With PBE+D3, we obtain for Bi5Pb (P-62m) (P = 3 GPa) a cell volume per atom of 30 A^3/atom.
With SevenNet-l3i5 (machine-learned potential), we obtain for Ni4SiGe3 (Pm) a formation energy per atom of -0.4 eV per atom.
Calculations on GaAgPtSc (F-43m) with MACE-MPA-0 (machine-learned potential) (remark: without LO-TO splitting) yield a highest Γ-point phonon frequency of 211 cm⁻¹.
Calculations on Ti2HfCN2 (P3m1) with vdW-DF2 yield a density of states N(E) averaged over approximately EF ± 0.2 eV of 0.412 states/eV per atom.
With PW91, we obtain for cobalt metal (Co) (Fm-3m) (spin polarisation off) a density of states N(E) averaged over approximately EF ± 0.4 eV of 2.259 states/eV per atom, a free-carrier plasma energy averaged over all directions of 7.933 eV and a product of resistivity and electron mean free path, averaged over directions of 2.813 10⁻¹⁶ Ω m². Experiment gives Co (P63/mmc) a plasma energy of 3.97 eV (Drude fit by eye to infrared optical constants) and a product of resistivity and mean free path of 12.2 10⁻¹⁶ Ω m² (film, by Fuchs' model, Fuchs-Sondheimer fit of resistivity against thickness).
Calculations on GeSi2O6 (C222) with TPSS yield a calculated bandgap energy of 5.0 eV.
Calculations on Cu3Au-type Au3Li with PBE yield a cell volume per atom of 17 A^3/atom. Experimentally, it has a volume of 15.68 Å³/atom (diffraction).
With SevenNet-0 (machine-learned potential), we obtain for NiMnCaP2 (I-4m2) (remark: doubtful: it relaxed to a cell whose proportions differ from the given one's by over 8%) a G_VRH of 62.13 GPa, a Young's modulus (Voigt–Reuss–Hill average) of 160.0 GPa, an elastic stiffness coefficient c11 of 212.9 GPa, an elastic stiffness coefficient c12 of 94.30 GPa, an elastic stiffness coefficient c13 of 85.74 GPa and an elastic stiffness coefficient c33 of 178.9 GPa.
With PET-OMat-S (machine-learned potential), we obtain for VCoBa2O6 (Pmm2) a lowest ω_opt(Γ) (< 0 if imaginary) of -296.7 cm⁻¹.
Calculations on Bh CoPt (P-6m2) with PBEsol yield a density of states N(E) averaged over approximately EF ± 0.2 eV of 0.973 states/eV per atom, a Fermi-surface average of vF of 3.743 10⁵ m/s, a spin polarization around the Fermi energy of -62.67 % and a maximum local spin moment of 1.915 μ_B. In experiments on CoPt (P4/mmm), the ordered moment is 1.7 μB (powder, for Co, neutron diffraction).
With PBEsol, we obtain for Al5Cu6 (C2/c) (+1% equibiaxial strain in (001)) a cell volume per atom of 14 A^3/atom.
Calculations on Al2InSc2N5 (R-3m) with PET-MAD-S 1.6 (machine-learned potential) (remark: without LO-TO splitting) yield a highest Γ-point phonon frequency of 729 cm⁻¹.
With PBE, we obtain for delafossite YCuO2 (R-3m) a calculated minimum direct band gap of 2.723 eV.
Calculations on Ga2InAs3 (Imm2) with MACE-MPA-0 (machine-learned potential) yield a formation energy per atom of -0.3 eV per atom.
With PET-MAD-S 1.6 (machine-learned potential), we obtain for Mo2WN3 (C2/m) (+1% equibiaxial strain in (001)) an energy relative to the unstrained structure of 3.181 meV atom⁻¹ and a mean biaxial stress (tension positive) of 4.942 GPa.
With r2SCAN, we obtain for ordered PbS0.5Se0.5 (R-3m) (input geometry with Cm symmetry) a total-energy difference E − E_R-3m of 0.00 meV atom⁻¹.
With PW91, we obtain for AuTm (Pm-3m) (constrained to the TmHg lattice) (remark: doubtful: the average over energy may be far from the value at the Fermi level itself, and can even change the other way) a density of states N(E) averaged over approximately EF ± 0.2 eV of 4.233 states/eV per atom, a Fermi-surface average of vF of 1.215 10⁵ m/s and a spin polarization around the Fermi energy of -82.96 %.
Calculations on HgSnPb2Te4 (P4/mmm) with r2SCAN (remark: doubtful: it includes the strain energy of another functional's geometry) yield a total-energy difference E − E(ordered P4mm) of -0.801 meV atom⁻¹.
With CHGNet 0.3.0 (machine-learned potential), we obtain for AlBNAs (R3m) (-2.25% equibiaxial strain in (0001)) a lowest ω_opt(Γ) (< 0 if imaginary) of 109.7 cm⁻¹.
With MACE-MPA-0 (machine-learned potential), we obtain for Mg4HgS3Se2 (R3m) (remark: without LO-TO splitting) a highest Γ-point phonon frequency of 360 cm⁻¹.
With PBE, we obtain for Pd3MnBaB (Pnma) a cell volume per atom of 18 A^3/atom.
With r2SCAN, we obtain for ScAlO3 (R32) a formation energy per atom of -3.5 eV per atom.
With LDA, we obtain for Ga3InSe3S (P3m1) (-2.4% equibiaxial strain in (0001)) an effective mass of electrons of 0.12 m_e.
Calculations on Sn3CuAu2 (C2/m) (under uniaxial strain of +1% in the [010] direction) with PBEsol (remark: doubtful) yield an energy relative to the unstrained structure of 0.110 meV atom⁻¹.
Calculations on AuLi3 (Fm-3m) with WC yield a cell volume per atom of 15 A^3/atom. In experiments on AuLi3 (Fm-3m), the volume is 15.64 Å³/atom (diffraction).
With r2SCAN, we obtain for B1 hafnium(IV) carbide (applied [001]–[110] shear of +1.12%) a density of states N(E) averaged over approximately EF ± 0.2 eV of 0.121 states/eV per atom, an energy relative to the unstrained structure of 0.941 meV atom⁻¹ and a shear component of the stress tensor of 2.155 GPa.
With AM05, we obtain for Sc2GeHfO7 (Cm) an effective mass of electrons of 1.56 m_e.
Calculations on NbRuO4 (Cmmm) with SevenNet-0 (machine-learned potential) yield a G_VRH of 59.41 GPa and a Young's modulus (Voigt–Reuss–Hill average) of 163.5 GPa.
Calculations on RbGaH4 (I-4m2) (+3% shear strain between [001] and [110]) with LDA yield an effective mass of electrons of 0.35 m_e.
With PBE, we obtain for PdCeSrO4 (I4mm) a formation energy per atom of -2.1 eV per atom.
With PBEsol, we obtain for Mo2Ni (Fm-3m) a cell volume per atom of 15 A^3/atom.
With PBE, we obtain for Sn2PbBaO6 (P4/mmm) an elastic stiffness coefficient c33 of 254.3 GPa and an elastic stiffness coefficient c44 of 80.72 GPa.